MACE-MPA-0 (machine-learned potential) run on tetragonal NiRu₃WSi₅ (#99) finished: elastic modulus C44 = 65.73 GPa, Poisson's ratio (Hill) = 0.371, polycrystalline longitudinal sound velocity = 6.315 km s⁻¹, transverse acoustic velocity vT in polycrystalline form = 2.856 km s⁻¹, elastic Debye temperature θD = 411.9 K
r²SCAN run on ScInPbBr6 (P312) finished: conduction-band effective mass = 3.28 m_e
GAM run on Hg2MgSTe2 (I-4m2), +1% biaxial strain in the (110) plane finished: ΔE vs. the undeformed cell = 0.636 meV per atom, direction-averaged in-plane stress σip (positive for tension) = 0.345 GPa
HSE06 run on cubic AlBaBr₆ (#225), at 6 GPa finished: calculated band gap = 0.0 eV
r²SCAN run on orthorhombic HgAg₂GeSe₄ (#31), (001)-plane biaxial strain: +2% finished: mean atomic volume = 27 Å^3/atom
r²SCAN run on TiTe2 (Pa-3) finished: calculated band gap = 0.0 eV [measured: TiTe2 (P-3m1): band gap 0 eV (metallic, no gap)]
SCAN+rVV10 run on Ga3In3As4Sb2 (P3m1) finished: calculated band gap = 0.0 eV
LDA run on tetragonal Ga₂Mg (#139) finished: calculated band gap = 0.0 eV
r²SCAN run on tetragonal Au₄NbTa₇ (#107) finished: electronic density of states near the Fermi level (within about 0.4 eV) = 0.654 states/eV per atom
MACE-MPA-0 (machine-learned potential) run on orthorhombic Ni₄CoPd₂ (#44) finished: isotropic shear modulus μ (Hill approximation) = 83.17 GPa, VRH Young's modulus = 217.9 GPa, Poisson's ratio (Hill) = 0.310, polycrystalline longitudinal sound velocity = 5.566 km s⁻¹, transverse acoustic velocity vT in polycrystalline form = 2.922 km s⁻¹, elastic Debye temperature θD = 421.1 K
rev-vdW-DF2+SOC run on trigonal Fe₆N (#162) finished: magnetic moment per atom = 1.6 μB per atom
B3LYP run on SrRuFeO6 (P-31c) (remark: doubtful: it includes the strain energy of another functional's geometry) finished: energy difference ΔE with respect to the P312 ordered configuration = -0.577 meV per atom
LDA run on tetragonal Ba₅Sb₂OS (#123) (remark: doubtful: it includes the strain energy of another functional's geometry) finished: formation energy = -1.7 eV/atom
r²SCAN run on orthorhombic RhFeCaP₂ (#22), ordered, space group F222 finished: formation energy = -0.9 eV/atom
PBEsol run on tetragonal Al₂ScLaO₆ (#123), +0.75% shear deformation between [100] and [001] finished: calculated lowest direct band-gap energy E_dir = 2.192 eV
r²SCAN run on hexagonal NiSrO₃, (112̄0)-plane biaxial strain: +0.8% finished: calculated lowest direct band-gap energy E_dir = 1.850 eV